When Co1 Fe2 Mn3 (#8) is calculated with MACE-MPA-0 (machine-learned potential) (remark: without LO-TO splitting), the highest Γ-point phonon frequency is 231 1/cm.
When Al5 As7 Ga3 P1 (#160) is calculated with GGA-PBEsol, the electron band mass is 0.08 m0.
When rhombohedral Sb (#166) ([11-20]–[0001] shear strain: +1.5%) is calculated with optB88-vdW, the strain energy is 0.595 meV per atom and the shear stress component is 0.413 GPa.
When Cs5AuAs2 (R-3m) is calculated with r²SCAN, the elastic stiffness c33 is 39.75 GPa, the elastic stiffness c44 is 3.17 GPa, the Hill-averaged Poisson ratio is 0.342, the v_L (polycrystal) is 2.198 km s⁻¹, the transverse wave speed c_T in a polycrystalline solid is 1.078 km s⁻¹ and the Θ_D (elastic) is 105.0 K.
We ran r²SCAN on Hf1 Pd2 Se6 (#12) ((010) biaxial strain, ε = -2%) and found that its near-Fermi-level density of states (DOS, window half-width ≈ 0.2 eV) is 0.122 states/eV per atom.
When C4H10Cl2N10Zn (#15) ((001) biaxial strain, ε = +3.6%) is calculated with ωB97X, the calculated smallest valence-to-conduction band gap at the same k-point is 10.44 eV.
We ran GGA-PBEsol on perovskite KNiF3 and found that its magnetic moment per atom is 0.00 Bohr magnetons per atom.
We ran GGA-PBEsol on Hf3TiRh4Si4 (Pm) and found that its volume is 15.1 A^3/atom.
When Sc2AlSi2 (Immm) is calculated with optB86b-vdW, the formation energy per atom is -0.72 eV atom⁻¹.
When RhPdIn2 (P4/mmm) (P4/mmm order with 33% unlike pairs) is calculated with GGA-PBEsol, the volume is 16.7 A^3/atom.
When Mg2Pb3S3Se2 (Imm2) (at 8 GPa) is calculated with HSE, the distance from selenium to the furthest atom in its first coordination sphere is 2.893 Å and the volume change is -10.61 %.
We ran r²SCAN on PbMoF6 (R-3m) and found that its crystallographic density D_x is 6.260 g/cm3, its average distance from each atom to its closest neighbor is 2.049 Å, its lattice parameter a is 7.276 Å, its c-axis length is 7.239 Å and its average Pb-site bond length (12 nearest neighbors) is 2.756 Å.
We ran GFN1-xTB (tight binding) on Al1 As1 B3 N3 (#25) (remark: without LO-TO splitting) and found that its highest Γ-point phonon frequency is 1069 1/cm.
As measured, NbAs (tetragonal, I41md) has a bulk modulus of 179.6 GPa (powder, 300 K, high-pressure XRD). We ran SevenNet-0 (machine-learned potential) on NbAs (Cmcm) and found that its bulk modulus B_0 is 157 GPa.
When F6 Ni1 Ta1 (#123) (P4/mmm ordering, 67% unlike pairs) is calculated with GGA-PBEsol, the volume is 16.2 A^3/atom.
We ran HSE on Bi1 S3 Sc1 Se2 Sn2 (#8) ((001) biaxial strain, ε = +3.6%) and found that its calculated smallest valence-to-conduction band gap at the same k-point is 1.204 eV.